{"formula": "LuMo6S8", "sg": "R-3", "case": "ε_biax = +2.4% in the (0001) plane, all other strains zero", "xc": "LDA", "remark": "doubtful", "DOS within ~0.4 eV of E_F [states/eV per atom]": 0.284}
{"formula": "spinel Fe2TiO4", "sg": "Fd-3m", "xc": "LDA", "DOS within ~0.4 eV of E_F [states/eV per atom]": 0.462, "near-E_F spin polarization [%]": -95.41, "highest spin moment of any atom [Bohr magnetons]": 3.310, "experiment": "Fe2TiO4 (phase not stated): ordered moment = 4.2 μB (for Fe, 4.2 K)"}
{"formula": "BaCuIrAs2", "sg": "I-4m2", "xc": "r2SCAN", "DOS within ~0.4 eV of E_F [states/eV per atom]": 0.621}
{"formula": "Sn3Si5C4Ge4", "sg": "P3m1", "case": "at 10 GPa", "xc": "MS2", "DOS within ~0.4 eV of E_F [states/eV per atom]": 0.154}
{"formula": "ZrNbCN", "sg": "P4mm", "case": "-1.5% uniaxial deformation along [001]", "xc": "revPBE", "DOS within ~0.4 eV of E_F [states/eV per atom]": 0.375}
{"formula": "ZrCo6Ge6", "sg": "P6/mmm", "xc": "PBEsol", "DOS within ~0.4 eV of E_F [states/eV per atom]": 0.784}
{"formula": "HfMn6Sn6", "sg": "P6/mmm", "xc": "WC", "DOS within ~0.4 eV of E_F [states/eV per atom]": 0.557, "near-E_F spin polarization [%]": -4.11, "highest spin moment of any atom [Bohr magnetons]": 2.345, "experiment": "ordered moment = 2.18 μB (powder, for Mn, 2 K, neutron diffraction)"}
{"formula": "Hf2Zr3TiN6", "sg": "Cm", "case": "(001) biaxial strain, ε = +1.5%", "xc": "PBE", "DOS within ~0.4 eV of E_F [states/eV per atom]": 0.358}
{"formula": "WSnS4", "sg": "Pmma", "case": "+1% uniaxial deformation along [010]", "xc": "r²SCAN+rVV10", "remark": "doubtful: it relaxed to a cell whose proportions differ from the given one's by over 8%", "DOS within ~0.4 eV of E_F [states/eV per atom]": 0.285, "E_strain [meV atom⁻¹]": 0.904, "uniaxial stress σ (positive in tension) [GPa]": 1.444}
{"formula": "TiNb5N6", "sg": "Cmmm", "xc": "LDA", "DOS within ~0.4 eV of E_F [states/eV per atom]": 0.478}
{"formula": "TiMoS5", "sg": "Pmn2_1", "case": "P = 2 GPa", "xc": "PBE", "DOS within ~0.4 eV of E_F [states/eV per atom]": 0.588}
{"formula": "In2Al4N3Sb3", "sg": "P3m1", "xc": "r²SCAN+SOC", "DOS within ~0.4 eV of E_F [states/eV per atom]": 0.252}
{"formula": "HfV5CN5", "sg": "P3m1", "case": "(0001) biaxial strain, ε = -1.2%", "xc": "r2SCAN", "DOS within ~0.4 eV of E_F [states/eV per atom]": 0.608, "E_strain [meV atom⁻¹]": 4.024, "mean in-plane stress (negative in compression) [GPa]": -6.004}
{"formula": "TaMo2ReS8", "sg": "Pmm2", "case": "ε_biax = -1.5% in the (010) plane, all other strains zero", "xc": "r²SCAN+D3(BJ)", "DOS within ~0.4 eV of E_F [states/eV per atom]": 0.385, "E_strain [meV atom⁻¹]": 7.203, "mean in-plane stress (negative in compression) [GPa]": -4.140}
{"formula": "Mo3ReS8", "sg": "Pm", "case": "ε_biax = +1.6% in the (001) plane, all other strains zero", "xc": "GFN1-xTB (tight binding)", "remark": "doubtful: it relaxed to a cell whose proportions differ from the given one's by over 8%", "DOS within ~0.4 eV of E_F [states/eV per atom]": 0.233, "E_strain [meV atom⁻¹]": 5.016, "mean in-plane stress (negative in compression) [GPa]": 2.835}
{"formula": "WTi3O8", "sg": "Cm", "case": "-0.8% biaxial strain in the (001) plane", "xc": "PBEsol", "DOS within ~0.4 eV of E_F [states/eV per atom]": 0.222, "E_strain [meV atom⁻¹]": 1.650, "mean in-plane stress (negative in compression) [GPa]": -2.795}
{"formula": "ZrMo3Fe3Sn6", "sg": "Cmm2", "xc": "PBE", "DOS within ~0.4 eV of E_F [states/eV per atom]": 0.669, "near-E_F spin polarization [%]": -22.84, "highest spin moment of any atom [Bohr magnetons]": 2.474}
{"formula": "Nb2W2S7Se", "sg": "Pm", "case": "uniaxial [100] strain of -3.6%, laterally clamped", "xc": "LDA", "remark": "doubtful", "DOS within ~0.4 eV of E_F [states/eV per atom]": 0.455}
{"formula": "WMo2ReS8", "sg": "Pmm2", "case": "-1.5% uniaxial strain along [001]", "xc": "optB88-vdW", "remark": "doubtful: the average over energy may be far from the value at the Fermi level itself, and can even change the other way", "DOS within ~0.4 eV of E_F [states/eV per atom]": 0.242}
{"formula": "MgZn2-type ScOs2", "xc": "LDA", "DOS within ~0.4 eV of E_F [states/eV per atom]": 0.908}
{"formula": "VAsCl", "sg": "Amm2", "case": "-1.6% uniaxial deformation along [001]", "xc": "PBE+D3(BJ)", "DOS within ~0.4 eV of E_F [states/eV per atom]": 0.681, "highest spin moment of any atom [Bohr magnetons]": 1.314, "E_strain [meV atom⁻¹]": 1.127, "uniaxial stress σ (positive in tension) [GPa]": -1.239}
{"formula": "TiV2TaO8", "sg": "Pm", "xc": "LDA", "DOS within ~0.4 eV of E_F [states/eV per atom]": 0.373, "near-E_F spin polarization [%]": 86.19, "highest spin moment of any atom [Bohr magnetons]": 1.111}
{"formula": "HfWTi2O8", "sg": "Cmm2", "xc": "MS2", "DOS within ~0.4 eV of E_F [states/eV per atom]": 0.285, "near-E_F spin polarization [%]": 55.54, "highest spin moment of any atom [Bohr magnetons]": 0.807}
{"formula": "CoPdNi2Si8", "sg": "Cm", "case": "P = 6 GPa", "xc": "PBEsol", "DOS within ~0.4 eV of E_F [states/eV per atom]": 0.202}